First-principles data

Within PBEsol, Al4 Co1 Ni1 Pt4 [Amm2, no. 38] is found to have a net magnetic moment of 0.02 μB/atom.
Within PBEsol+SOC, the Co3 Nb2 Sn1 (101̄0) surface [P6₃/mmc, no. 194] (film 4.3 angstroms in thickness) is found to have a net magnetic moment of 0.30 μB/atom.
Within r2SCAN+rVV10, the Cl6 Hg1 Mn1 Rb2 (100) surface [Fm3̄m, no. 225] (film 14.4 angstroms in thickness) (remark: not the ground state) is found to have a net magnetic moment of 0.50 μB/atom.
Within r2SCAN, the Ba1 Fe2 Si2 (101) surface [I4/mmm, no. 139] (film 7.6 angstroms in thickness) is found to have a net magnetic moment of 0.97 μB/atom.
the Cr1 N4 Ti3 (112̄0) surface [R3̄m, no. 166] (film 5.9 angstroms in thickness) was studied in HSE06, where its net magnetic moment equals 0.33 μB/atom.
The (110) surface of Sc5FeZn4 [P4/mmm] (9.1 Å film) was studied in PBEsol, where its net magnetic moment equals 0.07 μB/atom.
Within HSE06, the Ba2 F6 Ni1 (0001) surface [P3̄m1, no. 164] (film 9.0 angstroms in thickness) is found to have a net magnetic moment of 0.22 μB/atom.
Within LDA, MnBr2 [P63mc] is found to have a net magnetic moment of 1.67 μB/atom.
The (010) surface of Pu2Pt [Pnma] (8.2 Å film) was studied in PBEsol, where its net magnetic moment equals 3.86 μB/atom.
Within r2SCAN, the As2 Mn1 Y6 (101̄0) surface [P6̄2m, no. 189] (film 6.7 angstroms in thickness) is found to have a net magnetic moment of 0.23 μB/atom.
Within HISS, the (11-20) surface of Mn2AsSb [P-6m2] (3.7 Å film) is found to have a net magnetic moment of 2.00 μB/atom.
In experiments on Bi1 Mn1 O3 (monoclinic distorted perovskite, C2/c), the saturation moment per atom is 0.784 μB (magnetization). Within BEEF-vdW, Bi1 Mn1 O3 [Pnma, no. 62] is found to have a net magnetic moment of 0.80 μB/atom.
Within LDA, the Co2 In1 Nb2 (100) surface [P4/mbm, no. 127] (film 3.5 angstroms in thickness) is found to have a net magnetic moment of 0.14 μB/atom.
Within r2SCAN, Pt2 S1 Se5 V1 [Cm, no. 8] is found to have a net magnetic moment of 0.11 μB/atom.
Within GAM, a (110) film of Ge1 Mn1 Rh1 Ti1 (approx. thickness 13 Å, Pb instead of the outermost Ge) is found to have a net magnetic moment of 0.26 μB/atom.
The (010) surface of VCo5 [Cmmm] (10.5 Å film) was studied in PBEsol (remark: doubtful), where its net magnetic moment equals 0.83 μB/atom.
Within r2SCAN, the (110) surface of Nb2MoCo [P4/mmm] (8.9 Å film) is found to have a net magnetic moment of 0.28 μB/atom.
Within PBEsol, the Ag1 Cr1 Sr1 Te3 (010) surface [P2₁/m, no. 11] (film 8.4 angstroms in thickness) is found to have a net magnetic moment of 0.50 μB/atom.
Within MGGAC, the Mn1 Pt5 (100) surface [Cmmm, no. 65] (film 7.7 angstroms in thickness) is found to have a net magnetic moment of 0.84 μB/atom.
Within PBEsol, the Co1 Pd3 (112̄0) surface [R3̄m, no. 166] (film 4.0 angstroms in thickness) is found to have a net magnetic moment of 0.79 μB/atom.
In experiments on SrRuO3 (orthorhombic perovskite, Pnma), the saturation moment per atom is 0.28 μB. Within PBEsol, SrRuO3 [P63/mmc] is found to have a net magnetic moment of 0.13 μB/atom.
Within PBEsol, the (110) surface of WMo2Co2 [I4mm] (8.8 Å film) is found to have a net magnetic moment of 0.02 μB/atom.
Within PBEsol, MnFeAu4Zn2 [P4/mmm] is found to have a net magnetic moment of 0.84 μB/atom.
Within HSE06, the F6 Ni1 Sn2 (101̄0) surface [P3̄, no. 147] (film 15.2 angstroms in thickness) is found to have a net magnetic moment of 0.22 μB/atom.
Within MS0, a (0001) film of Fe (about 8 Å thick) is found to have a net magnetic moment of 1.55 μB/atom.
Within PBEsol, Al1 Fe2 Zn1 [P4/mmm, no. 123] is found to have a net magnetic moment of 1.00 μB/atom.
Within PBEsol, a (11-20) film of Cu1 Ga1 Mn1 (approx. thickness 8 Å, Li instead of the outermost Cu) is found to have a net magnetic moment of 1.02 μB/atom.
τ-MnAl was studied in HSE06, where its net magnetic moment equals 1.83 μB/atom.
The (11-20) surface of KUF6 [R-3] (7.7 Å film) was studied in HISS, where its net magnetic moment equals 0.12 μB/atom.
Within PBEsol, In2 Ti3 [R3̄m, no. 166] is found to have a net magnetic moment of 0.25 μB/atom.
Within HSE06, the B2 ScCo (110) surface (film 6.5 angstroms in thickness) (remark: doubtful) is found to have a net magnetic moment of 0.36 μB/atom.
The (110) surface of CrPd3Au [C2/c] (8.6 Å film) was studied in r2SCAN (remark: not the ground state), where its net magnetic moment equals 0.77 μB/atom.